DFT results

phenacite-type germanium nitride was studied in HSE06@PBE, where its calculated band gap equals 3.63 eV.

Within GW (G0W0@PBE), rhombohedral ordered Ga0.5Al0.5N in R3m, #160 (ε_biax = +3% in the (0001) plane) is found to have a calculated band gap of 3.36 eV.

Within DFT-HSE06, InGaAs2 in P3m1 is found to have a calculated band gap of 0.19 eV. Experiment gives Ga0.5In0.5As (alloy, F-43m) a band gap of 0.75 eV.

Within DFT-PBE, rhombohedral magnesium aluminate in R3m, #160 (ε_biax = -0.5% in the (0001) plane) is found to have a calculated band gap of 4.43 eV.

Within HSEsol, hexagonal TiSiC2 in P63mc, #186 (fixed HfSiC2 cell) is found to have a calculated band gap of 1.84 eV.

trigonal ordered In0.25Ga0.75N in P3m1, #156 was studied in DFT-PBE, where its calculated band gap equals 0.59 eV. As measured, In0.25Ga0.75N (alloy, wurtzite, P63mc) has a band gap of 2.71 eV (film, spectroscopic ellipsometry).

Within DFT-r2SCAN, a free-standing 2D crystal of carbon (-0.8% in-plane biaxial strain) is found to have a calculated band gap of 0.00 eV.

orthorhombic Cd3Au2Ni3 in Pmmm, #47 (ε_biax = +1.6% in the (001) plane) was studied in DFT-r2SCAN, where its calculated band gap equals 0.00 eV.

monoclinic CrPdO2 in C2/m, #12 (+3% uniaxial strain parallel to [010]) was studied in DFT (LDA), where its calculated band gap equals 0.00 eV. Experiment gives unstrained CrPdO2 (delafossite, paramagnetic, R-3m) a band gap of 0 eV (metallic, no gap).

rhombohedral ordered K0.5Li0.5TaO3 in R3, #146 was studied in PW91, where its calculated band gap equals 2.94 eV.

hexagonal ordered AlSe0.5S0.5 in P-6m2, #187 was studied in GW (G0W0@PBEsol), where its calculated band gap equals 2.16 eV.

Within DFT (LDA), Cr3GaP in Pm-3m is found to have a calculated band gap of 0.00 eV.